Simulation summary

PET-OMat-S (machine-learned potential) run on ruthenium cobalt silicide (RuCoSi₄) in #166 (remark: without LO-TO splitting) finished: top zone-centre optical mode = 335 cm^-1
AM05 run on Sn₆C₅Ge in #156, pressurized to 4.5 GPa finished: density of states N(E) averaged over approximately E_F ± 0.4 eV = 0.183 states/eV per atom
r²SCAN run on lithium iron platinum oxide (Li₃Fe₃PtO₈) in #166 (remark: not the ground state) finished: net magnetic moment μ = 1.00 μB per atom
PBE0@PBE run on cubic perovskite KMgF₃, +3.6% (001) biaxial strain finished: computed band gap = 9.60 eV
GGA-PBE run on Cu₂NF in #115, +3% (001) biaxial strain (remark: doubtful) finished: energy relative to the unstrained structure = 8.946 meV per atom
LDA run on tungsten fluoride (W₂F₅) in #15 finished: density of states N(E) averaged over approximately E_F ± 0.4 eV = 0.663 states/eV per atom
WC run on yttrium tantalum oxide (YTaO₄) in #115 (remark: doubtful: it includes the strain energy of another functional's geometry) finished: formation energy from the elements = -3.25 eV atom⁻¹; vs experimental value: YTaO4 (M' monoclinic, P2/c): formation enthalpy = -2067 kJ/mol (powder, 298 K, oxide melt solution calorimetry with literature oxide enthalpies)
GGA-PBEsol run on Hf₃Ge₃N₈ in #44 (remark: doubtful) finished: formation energy from the elements = -0.75 eV atom⁻¹
GGA-PBEsol run on Sn₂GeSi₃N₈ in #6, -3% biaxial strain parallel to (001), zero out-of-plane strain finished: conduction-band effective mass = 0.38 m₀
GGA-PBEsol run on NaLi5P2 in P3m1, +2% biaxial strain in the (0001) plane, other dimensions held finished: average distance from each atom to its closest neighbor = 2.539 Å, shortest center-to-vertex distance in the Na coordination polyhedron = 2.695 Å, longest Na bond length in the first coordination shell = 2.980 Å
MACE-MPA-0 (machine-learned potential) run on HfW3Mo2N6 in P-3m1 finished: lowest q = 0 optical phonon frequency ν_opt (minus sign if imaginary) = 62.21 cm^-1
GGA-PBEsol run on Al₂B₃N₅ in #5, -3% (001) biaxial strain finished: longest Al bond length in the first coordination shell = 1.859 Å, ε_zz (z normal to the (001) plane) = 1.866 %
r²SCAN run on diamond (C), -1.5% [110] uniaxial strain, lateral dimensions fixed finished: energy relative to the unstrained structure = 4.924 meV per atom, uniaxial stress (tension positive) = -18.96 GPa
PBE+D3(BJ) run on indium telluride (InTe) in #194, in the InSe lattice finished: average distance from each atom to its closest neighbor = 2.716 Å, average Te-site bond length (3 nearest neighbors) = 2.762 Å
GGA-PBEsol run on scandium yttrium indium nitride (Sc₄YInN₆) in #6 finished: ρ_calc = 5.430 g/cm^3, average distance from each atom to its closest neighbor = 2.233 Å, lattice constant a = 5.610 Å, lattice parameter b = 3.234 Å, lattice constant c = 7.880 Å, conventional unit-cell parameter β = 90.17 degrees
HSE06@PBE run on tin cadmium oxide (SnCdO₂) in #129 finished: computed band gap = 1.52 eV
PET-OMat-S (machine-learned potential) run on GaGeN2 in P63/mmc finished: arithmetic mean of the Voigt and Reuss shear moduli = 67.61 GPa, VRH-averaged elastic modulus E = 173.1 GPa, elastic stiffness c11 = 180.9 GPa, elastic stiffness c12 = 70.72 GPa, elastic stiffness c13 = 69.44 GPa, elastic stiffness c33 = 503.1 GPa
TPSS run on intermetallic MnFe₂Pd₂Ni₇ in #25, uniaxial [010] strain of +0.8% finished: density of states N(E) averaged over approximately E_F ± 0.4 eV = 0.709 states/eV per atom, spin polarisation near the Fermi level = -47.01 %, maximum local spin moment = 3.628 Bohr magnetons
LDA run on platinum cobalt silicide (PtCo₃Si₄) in #146 finished: density of states N(E) averaged over approximately E_F ± 0.2 eV = 0.428 states/eV per atom
r²SCAN run on B2NP in Pmm2 finished: conduction-band effective mass = 0.66 m₀
PBE+D3(BJ) run on Cs₂CaH₂Cl₂ in #123 (remark: doubtful: the cell is unstable against strain in DFT) finished: elastic stiffness c11 = 36.15 GPa, elastic stiffness c12 = 19.92 GPa, elastic stiffness c13 = -0.38 GPa, elastic stiffness c33 = 10.50 GPa, elastic stiffness c44 = -5.65 GPa
GGA-PBEsol run on intermetallic FePd in #166, ferromagnetic (101̄1) sheets with alternating magnetization finished: volume per atom = 13.1 A^3/atom
r²SCAN run on rhombohedral KNbO3 in R3m finished: arithmetic mean of the Voigt and Reuss shear moduli = 46.71 GPa, VRH-averaged elastic modulus E = 124.7 GPa, elastic stiffness c11 = 237.8 GPa, elastic stiffness c12 = 88.44 GPa, elastic stiffness c13 = 62.72 GPa, elastic stiffness c33 = 233.7 GPa
LAK run on HfNi5 in F-43m (remark: doubtful) finished: net magnetic moment μ = 0.29 μB per atom